When AuAg6 in R-3m, rhombohedral (P = 10 GPa) is calculated with OFR2, the volume is 15.8 Å³ per atom.
When Ce4PdPtN4 in Cmmm, orthorhombic is calculated with DFT (r2SCAN), the energy of formation is -1.49 eV per atom.
When BaSnBi2 in Cmcm, orthorhombic ((100) plane strained biaxially by +1%) is calculated with DFT (PBEsol), the computed band gap is 0.00 eV.
When BaRhO6Cl in P312, trigonal is calculated with AM05 (remark: doubtful: it includes the strain energy of another functional's geometry), the energy of formation is -0.67 eV per atom.
We ran MS2 on PbMgYTaO6 in F-43m, cubic and found that its mean electron mass is 0.82 electron masses.
We ran hybrid DFT (HSE06) on Sn2BiScSe2S3 in Cm, monoclinic (+3.6% (001) biaxial strain, out-of-plane dimension fixed) and found that its computed band gap is 1.08 eV.
When TlAlPAs in Cm, monoclinic is calculated with vdW-DF2 (remark: doubtful: it includes the strain energy of another functional's geometry), the energy of formation is -0.18 eV per atom.
When CH3N3O2Se in P-1 (at 2 GPa) is calculated with GAM, the computed band gap is 3.50 eV.
We ran SevenNet-l3i5 (machine-learned potential) on Al4SiO4 in Cmc2_1, orthorhombic and found that its lowest optical phonon at the zone centre (negative if imaginary) is 89.06 cm⁻¹.
We ran hybrid DFT (HSE06) on Li6WO6 in R-3, rhombohedral (using the Li6UO6 cell parameters) and found that its computed smallest direct gap is 5.017 eV.
Experiment gives FeAl (Pm-3m) an ordered moment of 0 μB (for Fe). We ran AM05 on FeAl (iron monoaluminide) in Pnma, orthorhombic and found that its density of states within about 0.2 eV of the Fermi level is 0.763 states/eV per atom, its spin polarisation near the Fermi level is -41.77 % and its largest spin moment on one atom is 1.868 μB.
When AuPd2CuSn2 in P3m1, trigonal (uniaxially strained by +1% along [1-100]) is calculated with DFT (r2SCAN), the lattice constant a is 4.554 Å, the lattice constant c is 5.754 Å, the density is 11.57 g/cm³, the mean distance to the nearest neighbour is 2.681 Å, the longest distance from Cu to its first shell of neighbours is 3.527 Å and the mean transverse strain is -0.503 %.
When LuC2 (lutetium dicarbide) in C2/c, monoclinic is calculated with DFT (r2SCAN), the elastic Debye temperature is 340.4 K.
When TiSn2VSe3S5 in Pm, monoclinic is calculated with rev-vdW-DF2, the energy of formation is -0.71 eV per atom.
When unstrained Cr3Si (Pm-3n) is measured, the volume is 11.81 Å³/atom (diffraction). When Cr3Si (trichromium silicide) in Pm-3n, cubic ((001) plane strained biaxially by +1%) is calculated with r2SCAN-L, the volume is 11.4 Å³ per atom.
When MnRh2WO8 in Cmmm, orthorhombic ((100) plane strained biaxially by -1.2%) is calculated with PET-OMat-S (machine-learned potential), the energy relative to the unstrained cell is 4.869 meV/atom and the mean in-plane stress, positive in tension is -5.900 GPa.
We ran DFT (PBEsol) on SrV2MoO8 in C2/m, monoclinic (remark: doubtful: it relaxed to a cell whose proportions differ from the given one's by over 8%) and found that its bulk modulus is 73 GPa.
When Mg3Y3Hg3TlIn2 in Imm2, orthorhombic is calculated with MACE-MPA-0 (machine-learned potential), the volume is 24.0 Å³ per atom.
We ran DFT (r2SCAN) on Ca2Ir2Pb in Immm and found that its density is 9.732 g/cm³, its mean distance to the nearest neighbour is 2.767 Å, its lattice constant a is 4.314 Å, its lattice constant b is 5.934 Å, its lattice constant c is 8.954 Å and its mean distance from the Pb site to its 4 nearest neighbours is 2.773 Å.
We ran PET-MAD-S 1.6 (machine-learned potential) on NbNiGe in Pnma, orthorhombic ((001) plane strained biaxially by +1%) and found that its energy relative to the unstrained cell is 2.492 meV/atom and its mean in-plane stress, positive in tension is 2.777 GPa.
We ran DFT (r2SCAN) on SiSn in P6_3mc, hexagonal ((0001) plane strained biaxially by +1%) and found that its energy relative to the unstrained cell is 2.570 meV/atom and its mean in-plane stress, positive in tension is 1.500 GPa.
When BaSrGeS4 in P2_1/m, monoclinic is calculated with HLE16 (remark: doubtful), the hole mass (harmonic mean over directions) is 1.474 m_e.
When RuCuAl in Imma is calculated with DFT (PBEsol), the volume is 12.7 Å³ per atom.
We ran DFT (PBEsol) on Nb2Ti4Mo3 in P-3m1 and found that its density of states within about 0.2 eV of the Fermi level is 1.503 states/eV per atom.
We ran LAK on Rh3IrAl4 in P4/mmm, tetragonal ((110) plane strained biaxially by +2%) and found that its density of states within about 0.2 eV of the Fermi level is 0.297 states/eV per atom, its energy relative to the unstrained cell is 12.51 meV/atom and its mean in-plane stress, positive in tension is 7.113 GPa.
We ran TASK on BaSbH in P1, triclinic (remark: doubtful) and found that its mean electron mass is 0.19 electron masses.
Measurements on C10H4N4S4 (P21/c) find an optical gap of 2.61 eV (powder, diffuse reflectance). We ran r2SCAN+D3(BJ) on C10H4N4S4 in P2_1/c, monoclinic and found that its computed smallest direct gap is 1.699 eV.
When In3GaP2Sb2 in Amm2, orthorhombic is calculated with MACE-MPA-0 (machine-learned potential), the shear modulus (Hill average) is 21.21 GPa, the Young's modulus (Hill average) is 55.77 GPa, the Poisson's ratio (Hill average) is 0.315, the Vickers hardness (empirical estimate) is 3.203 GPa, the longitudinal speed of sound in a polycrystal is 3.949 km/s and the transverse speed of sound in a polycrystal is 2.053 km/s.
When RuIn3 in P4_2/mnm, tetragonal is calculated with DFT (PBEsol), the energy of formation is -0.15 eV per atom.
As measured, unstrained CdS (zincblende, F-43m) has a band gap of 2.4 eV (300 K, direct). When cubic cadmium monosulfide in F-43m, cubic (+1.5% shear, axes [110] and [001]) is calculated with TASK, the computed band gap is 2.57 eV.
We ran PET-OMat-S (machine-learned potential) on Rb3NbSe2Te2 in Fmm2, orthorhombic and found that its energy of formation is -0.97 eV per atom.
We ran PBE0 on LiBrF6 in R-3m and found that its computed band gap is 5.37 eV.